monoclinic gallium oxide, +2% biaxial strain in the (100) plane
functional: PET-OMat-S (machine-learned potential)
volume: 11 Å³ per atom
experiment: unstrained Ga2O3 (C2/m): volume 10.44 Å³/atom (273 K, diffraction)